Simulation summary

Q: What does r2SCAN+U give for CuBe4O4F (P-3m1)?
A: The total magnetic moment per atom is 0.00 μ_B/atom.

Q: What does r²SCAN give for Mg18LuLiSe16S4 (P3m1)?
A: The computed band gap is 0.56 eV.

Q: What does r2SCAN+U give for a NbNaSb2O6(302) slab (Pa-3) (remark: may be polar)?
A: The γ_surf is 0.80 J/m^2.

Q: What does DD-r2SCANH with spin-orbit coupling give for KTlSe (R3m)?
A: The DD-r²SCANH Eg(min. direct) − Eg(fundamental) is 0.19 eV.

Q: What does PBEsol give for a TaTiB2(021) slab (Pmc2_1)?
A: The γ_surf is 3.53 J/m^2.

Q: What does r2SCAN+rVV10 give for NbTlO2F2 (P31m)?
A: The formation enthalpy is -2.74 eV atom⁻¹.

Q: What does HSE06 give for CuCs3SiPoTe3 (P2_12_12_1)?
A: The computed band gap is 2.03 eV.

Experimentally, GeSe (Pnma) has a thermal conductivity of 2.5 W/(m K) (300 K).
Task: estimate the r2SCAN+rVV10 result for alpha-germanium selenide (temperature: 300).
Answer: κL,c(300 K) from DFT (r2SCAN) + phonon BTE 3.67 W/mK

Task: estimate the Boltzmann equation in r2SCAN result for Ba8In8O19 (Cm).
Answer: proportion of κL due to wave-like phonon tunnelling at room temperature (Boltzmann equation, r2SCAN) 25.76 %, highest-to-lowest directional ratio of lattice thermal conductivity κl at room temperature obtained by solving the BTE with r2SCAN force constants 1.28, lattice thermal conductivity along the least conductive direction at room temperature (r2SCAN) 1.70 W/mK, average relative linewidth ⟨Γ/ω⟩ at room temperature from the r2SCAN phonon Boltzmann equation 4.06 % and directionally averaged lattice thermal conductivity κL at room temperature from the r2SCAN phonon BTE 1.90 W/mK

Q: What does the bands' velocities (r2SCAN, with PBEsol's spin-orbit correction) give for C40 tantalum digermanide?
A: The ωp (r2SCAN + SOC correction, if any) is 3.80 eV.

Task: estimate the r2SCAN+rVV10 result for VTaBaO6 (Pmc2_1).
Answer: total magnetic moment per atom 0.00 μ_B/atom

Task: estimate the r2SCANh result for SnTi3O7 (P2_1/m).
Answer: high-frequency relative permittivity 5.82, min ω_opt(Γ) -83 cm⁻¹ and highest phonon frequency at Γ with the non-analytical term correction 948 cm⁻¹

Task: estimate the r2SCAN+U result for delafossite CuCoO2 (R-3m).
Answer: formation enthalpy -1.06 eV atom⁻¹

Q: What does r2SCAN, for the best-conducting or the mean polarisation give for Mo4GaO6 (P4/mbm) (remark: above a zero of ε1 at 1.18 eV that is too damped to count)?
A: The energy of the first plasmon for the polarisation of highest conductivity or averaged over polarisations is 12.84 eV.

Task: estimate the PBEsol result for IrRhSc2 (P4/mmm).
Answer: mean atomic volume 16.2 Å³ per atom

Task: estimate the r²SCAN result for Ag2CdSnSe4 (Pc).
Answer: total magnetic moment per atom 0.00 μ_B/atom

Q: What does r²SCAN give for an ordered K0.25Na0.75TaSi2O7(110) slab (P1)?
A: The γ_surf is 1.37 J/m^2.

Q: What does r²SCAN give for AlCdSbTe (R3m) (temperature: 300)?
A: The κL,c(300 K) from DFT (r2SCAN) + phonon BTE is 7.29 W/mK.

Task: estimate the r²SCAN result for Sc17CO6N10 (C2/m).
Answer: reflectance contrast between polarisations at 555 nm 4 points

Q: What does r²SCAN give for Ge2SiO6 (P42/mnm)?
A: The volumetric mass density is 5.66 g/cm³, the formation energy with respect to competing phases is 62 meV atom⁻¹ and the E_coh is 5.43 eV atom⁻¹.

Task: estimate the r²SCAN result for Zn2Pt3NiH2 (P-3m1).
Answer: volumetric mass density 14.39 g/cm³, formation energy with respect to competing phases 165 meV atom⁻¹, E_coh 3.83 eV atom⁻¹ and electronic DOS g(EF) 0.36 per eV per atom

Task: estimate the PBEsol result for the (100) surface of Sn4As3Se (I4/mmm).
Answer: electron work function 4.50 eV

Task: estimate the r²SCAN result for Zr3YKCs8As8 (C2).
Answer: total magnetic moment per atom 0.00 μ_B/atom

In experiments on NbBO4 (I41/amd), the density is 5.27 g/cm³ (zircon type, X-ray density).
Q: What does HSE06 give for NbBO4 (I4_1/amd)?
A: The computed Eg^dir is 4.33 eV, the computed fundamental gap including spin–orbit effects is 4.30 eV, the volumetric mass density is 5.29 g/cm³ and the formation energy with respect to competing phases is -27 meV atom⁻¹.